First-principles data

EAM (force field) gives Fe6Co2Pt3Ni (space group #38) (+1.5% isotropic strain within the (100) plane) a strain energy per atom of 0.991 meV per atom and a direction-averaged in-plane stress σ_ip (positive for tension) of 0.677 GPa.
HSE06 predicts that Ta2SnO6 (space group C2/c) (-1.5% biaxial strain in the (010) plane) has a V/N of 12.8 Å^3/atom. In the lab, unstrained Ta2SnO6 (Cc) shows a volume of 12.85 Å³/atom (diffraction).
LDA gives FeCo5Al4 (space group #123) (at 20 GPa) a DOS within ~0.2 eV of E_F of 0.469 states/eV per atom, a spin polarization near the Fermi level of -13.11 %, a highest spin moment of any atom of 2.572 μB, a magnetocrystalline anisotropy energy (MAE, easy axis positive) of 0.004 meV per atom, a uniaxial magnetocrystalline anisotropy constant K_u (positive for easy axis) of 0.057 MJ/m³ and a μ_orb of the most magnetic element of 0.062 μB.
PBEsol predicts that BaMg6Ag4 (space group #187) (sheared by +4.5% between the [11-20] and [0001] axes) has a DOS within ~0.4 eV of E_F of 0.537 states/eV per atom, a strain energy per atom of 2.103 meV per atom and a shearing stress (τ) of 0.751 GPa.